DFT results

MACE-MPA-0 (machine-learned potential) run on cubic BSb finished: G_VRH = 60.40 GPa, polycrystalline Young's modulus (Hill) = 158.3 GPa, elastic stiffness coefficient c11 = 198.6 GPa, elastic stiffness coefficient c12 = 109.7 GPa, elastic stiffness coefficient c44 = 74.18 GPa, Poisson's ratio ν_H in the Hill approximation = 0.311
MEAM (force field) run on MnFe2Ni2 (space group P4/mmm) finished: G_VRH = 59.68 GPa, polycrystalline Young's modulus (Hill) = 160.1 GPa, elastic stiffness coefficient c11 = 293.5 GPa, elastic stiffness coefficient c12 = 84.97 GPa, elastic stiffness coefficient c13 = 125.7 GPa, elastic stiffness coefficient c33 = 255.1 GPa
MACE-MPA-0 (machine-learned potential) run on Li2VSe2 (space group P-4m2) finished: G_VRH = 12.75 GPa, polycrystalline Young's modulus (Hill) = 33.13 GPa, elastic stiffness coefficient c11 = 46.16 GPa, elastic stiffness coefficient c12 = 17.30 GPa, elastic stiffness coefficient c13 = 19.02 GPa, elastic stiffness coefficient c33 = 44.95 GPa
Stillinger-Weber (force field) run on Cd2SSe (space group P3m1) finished: G_VRH = 35.97 GPa, polycrystalline Young's modulus (Hill) = 89.23 GPa, elastic stiffness coefficient c11 = 107.2 GPa, elastic stiffness coefficient c12 = 34.43 GPa, elastic stiffness coefficient c13 = 30.07 GPa, elastic stiffness coefficient c33 = 111.6 GPa
DFT-PBEsol run on Sc2O3 (space group P-3m1) finished: G_VRH = 39.88 GPa, polycrystalline Young's modulus (Hill) = 111.5 GPa, elastic stiffness coefficient c11 = 298.6 GPa, elastic stiffness coefficient c12 = 172.9 GPa, elastic stiffness coefficient c13 = 129.4 GPa [expt.: Sc2O3 (Ia-3): shear modulus = 90.52 GPa (sonic resonance), Young's modulus = 221 GPa]
PET-OMat-S (machine-learned potential) run on ErPtCu4 (space group F-43m) finished: G_VRH = 44.79 GPa, polycrystalline Young's modulus (Hill) = 120.7 GPa, elastic stiffness coefficient c11 = 187.7 GPa, elastic stiffness coefficient c12 = 103.2 GPa, elastic stiffness coefficient c44 = 46.56 GPa
DFT-PBEsol run on K2PdO2 (space group Immm) finished: G_VRH = 14.98 GPa, polycrystalline Young's modulus (Hill) = 41.32 GPa, Poisson's ratio ν_H in the Hill approximation = 0.379, polycrystalline longitudinal elastic wave velocity v_l = 4.246 km/s, S-wave velocity of the polycrystalline material = 1.875 km/s
PET-OMat-S (machine-learned potential) run on Cu3Sn2Sb2 (space group Cm) finished: G_VRH = 16.13 GPa, polycrystalline Young's modulus (Hill) = 44.86 GPa, Poisson's ratio ν_H in the Hill approximation = 0.390, polycrystalline longitudinal elastic wave velocity v_l = 3.406 km/s, S-wave velocity of the polycrystalline material = 1.446 km/s, Θ_D (elastic) = 177.4 K
PET-OMAD-S (machine-learned potential) run on In2AlAs3 (space group I-4m2) finished: G_VRH = 27.42 GPa, polycrystalline Young's modulus (Hill) = 71.00 GPa, elastic stiffness coefficient c11 = 100.6 GPa, elastic stiffness coefficient c12 = 27.39 GPa, elastic stiffness coefficient c13 = 45.61 GPa, elastic stiffness coefficient c33 = 79.91 GPa
DFT (LDA) run on cubic CsSnBr3 finished: G_VRH = 10.67 GPa, polycrystalline Young's modulus (Hill) = 28.07 GPa, elastic stiffness coefficient c11 = 61.32 GPa, elastic stiffness coefficient c12 = 7.26 GPa, elastic stiffness coefficient c44 = 5.06 GPa
PET-OMat-S (machine-learned potential) run on CaVAsO6 (space group Cm) finished: G_VRH = 26.16 GPa, polycrystalline Young's modulus (Hill) = 63.44 GPa, Poisson's ratio ν_H in the Hill approximation = 0.213, polycrystalline longitudinal elastic wave velocity v_l = 4.774 km/s, S-wave velocity of the polycrystalline material = 2.884 km/s, Θ_D (elastic) = 381.8 K
SevenNet-0 (machine-learned potential) run on Ca6O4SeS (space group P-3m1) finished: G_VRH = 43.41 GPa, polycrystalline Young's modulus (Hill) = 108.3 GPa, elastic stiffness coefficient c11 = 125.9 GPa, elastic stiffness coefficient c12 = 55.03 GPa, elastic stiffness coefficient c13 = 38.16 GPa, elastic stiffness coefficient c33 = 130.7 GPa
PET-OMat-S (machine-learned potential) run on fluorite-type PtAl2, lattice parameters set to PtGa2 values finished: G_VRH = 25.00 GPa, polycrystalline Young's modulus (Hill) = 69.59 GPa, elastic stiffness coefficient c11 = 129.4 GPa, elastic stiffness coefficient c12 = 96.46 GPa, elastic stiffness coefficient c44 = 33.06 GPa, Poisson's ratio ν_H in the Hill approximation = 0.392
SevenNet-l3i5 (machine-learned potential) run on SrAl2ZrO6 (space group P4/mmm) finished: G_VRH = 112.5 GPa, polycrystalline Young's modulus (Hill) = 281.5 GPa, elastic stiffness coefficient c11 = 300.4 GPa, elastic stiffness coefficient c12 = 142.2 GPa, elastic stiffness coefficient c13 = 114.0 GPa, elastic stiffness coefficient c33 = 353.3 GPa
SevenNet-l3i5 (machine-learned potential) run on Hf2CrN3 (space group P-3m1) finished: G_VRH = 109.0 GPa, polycrystalline Young's modulus (Hill) = 292.4 GPa, elastic stiffness coefficient c11 = 488.4 GPa, elastic stiffness coefficient c12 = 285.9 GPa, elastic stiffness coefficient c13 = 220.3 GPa, elastic stiffness coefficient c33 = 384.0 GPa
DFT-PBE run on NaCuCl2 (space group P4/mmm) finished: G_VRH = 13.84 GPa, polycrystalline Young's modulus (Hill) = 36.88 GPa, elastic stiffness coefficient c11 = 55.41 GPa, elastic stiffness coefficient c12 = 30.79 GPa, elastic stiffness coefficient c13 = 25.68 GPa
PET-OMAD-S (machine-learned potential) run on Cu2Ga2SSe3 (space group C2) finished: G_VRH = 28.73 GPa, polycrystalline Young's modulus (Hill) = 75.90 GPa
PET-OMat-S+D3(BJ) (machine-learned potential) run on Al2AsSb (space group P3m1) finished: G_VRH = 31.73 GPa, polycrystalline Young's modulus (Hill) = 81.17 GPa, elastic stiffness coefficient c11 = 107.5 GPa, elastic stiffness coefficient c12 = 39.22 GPa, elastic stiffness coefficient c13 = 33.98 GPa, elastic stiffness coefficient c33 = 121.8 GPa
PET-OMAD-S (machine-learned potential) run on CuAu-ordered CuInTe2 (space group P-4m2) finished: G_VRH = 17.43 GPa, polycrystalline Young's modulus (Hill) = 46.70 GPa, energy difference ΔE with respect to the P3m1 phase = -44.83 meV atom⁻¹ [expt.: CuInTe2 (chalcopyrite, I-42d): Young's modulus = 64 GPa (ultrasound)]
PET-OMat-S (machine-learned potential) run on Y2NiSi3 (space group P-6m2) finished: G_VRH = 44.43 GPa, polycrystalline Young's modulus (Hill) = 115.1 GPa, elastic stiffness coefficient c11 = 162.0 GPa, elastic stiffness coefficient c12 = 98.42 GPa, elastic stiffness coefficient c13 = 55.97 GPa, elastic stiffness coefficient c33 = 123.1 GPa
MACE-MPA-0 (machine-learned potential) run on Mg4TiSnO8 (space group F-43m) finished: G_VRH = 70.12 GPa, polycrystalline Young's modulus (Hill) = 181.1 GPa, elastic stiffness coefficient c11 = 214.2 GPa, elastic stiffness coefficient c12 = 110.1 GPa, elastic stiffness coefficient c44 = 85.57 GPa, Poisson's ratio ν_H in the Hill approximation = 0.292
optB88-vdW run on simple cubic As (remark: doubtful: the k-mesh, or the interpolation on it, may be too coarse) finished: G_VRH = 35.59 GPa, polycrystalline Young's modulus (Hill) = 91.23 GPa, elastic stiffness coefficient c11 = 146.3 GPa, elastic stiffness coefficient c12 = 31.32 GPa [expt.: As (R-3m): Young's modulus = 39 GPa]
MACE-MPA-0+D3(BJ) (machine-learned potential) run on CsLaAu4O8 (space group I-4) finished: G_VRH = 33.27 GPa, polycrystalline Young's modulus (Hill) = 89.80 GPa, elastic stiffness coefficient c11 = 125.3 GPa, elastic stiffness coefficient c12 = 68.25 GPa, elastic stiffness coefficient c13 = 80.45 GPa, elastic stiffness coefficient c33 = 228.0 GPa
PET-OMat-S (machine-learned potential) run on MnFe2Ni9 (space group P-3m1) finished: G_VRH = 93.89 GPa, polycrystalline Young's modulus (Hill) = 239.7 GPa, elastic stiffness coefficient c11 = 331.8 GPa, elastic stiffness coefficient c12 = 115.5 GPa, elastic stiffness coefficient c13 = 88.67 GPa, elastic stiffness coefficient c33 = 358.5 GPa